Computed values

Cs₃Au₂Cl₃IBr (space group I-4m2) / PET-MAD-S 1.6 (machine-learned potential) / volume per atom: 39 Å3/atom
cesium trichlorocobaltate(II) (CsCoCl₃) (space group P6₃/mmc), (0001)-plane biaxial strain: +2.25% / DFT (LDA) / magnetic moment per atom: 0.6 μ_B/atom
perovskite-type YRh3B (space group Pm-3m) / DFT-r2SCAN / volume per atom: 15 Å3/atom; vs experiment: volume 14.44 Å³/atom (diffraction)
lithium gallium nitride (Li₃GaN₂) (space group Ia-3), (110)-plane biaxial strain: -2% / DFT-PBEsol / hole effective mass (harmonic mean over directions): 0.711 mₑ / energy difference ΔE with respect to the unstrained lattice: 5.947 meV/atom / direction-averaged in-plane stress σip (positive for tension): -5.434 GPa
Ti5Cr3C2N2 (space group C2), on the lattice of Ti5Mo3C2N2 / DFT-r2SCAN (remark: doubtful) / mean density of states in a window of roughly ±0.4 eV centred on EF: 0.538 states/eV per atom / spin polarisation near the Fermi level: 7.05 % / max. atomic spin moment ms: 2.534 μB
CrBiTe₂ (space group R-3m) / DFT-PBEsol / volume per atom: 28 Å3/atom
MgIn2S4 (space group R-3m) / vdW-DF3-opt2 / volume per atom: 24 Å3/atom; vs experiment: MgIn2S4 (Fd-3m): volume 21.80 Å³/atom (diffraction)
Mg₂CoZn₃ (space group R-3m), sheared by +2.4% between the [11-20] and [1-100] axes / DFT-HSE06 / mean density of states in a window of roughly ±0.2 eV centred on EF: 0.429 states/eV per atom / energy difference ΔE with respect to the unstrained lattice: 1.133 meV/atom / shear stress τ: 1.081 GPa
TlCuF₃ (space group Pm-3m) / PBEsol+DMFT / calculated VBM–CBM gap: 3.7 eV
CaZnCdSeO₆ (space group R3), lattice fixed to that of CaZnCdTeO₆ / B3PW91 / 50th-percentile optical transition energy: 10.40 eV
CoC₄N₂H₄Br₂ (space group Cmmm) / DFT-HSE06 / magnetic moment per atom: 0.2 μ_B/atom
AuHg₄ (space group I4/m) / DFT-r2SCAN / density: 13.66 g/cm^3 / average nearest-neighbor distance: 2.804 Å / lattice parameter c: 5.664 Å / average distance from the Hg site to its 12 nearest neighbors: 3.329 Å
C2H6Br5SeTa (space group Cmc21), -0.8% biaxial strain in the (100) plane / rVV10 / hole effective mass (harmonic mean over directions): 1.891 mₑ / energy difference ΔE with respect to the unstrained lattice: 0.208 meV/atom / direction-averaged in-plane stress σip (positive for tension): -0.205 GPa
Ga₂Al₅P₄As₃ (space group R3m), lattice fixed to that of In₂Al₅P₄As₃ / DFT-r2SCAN / CBM effective mass: 0.36 mₑ
Pb₃Ge₂Sn (space group I-4m2) / SevenNet-0 (machine-learned potential) / C11: 37.50 GPa / C12: 28.24 GPa / C13: 32.89 GPa / C33: 46.59 GPa / C44: 0.12 GPa
YPS (Y₂Si₂O₇) (space group Fd-3m), uniaxial ε_[110] = +1%, ε⊥ = 0 / DFT-HSE06 / calculated VBM–CBM gap: 6.6 eV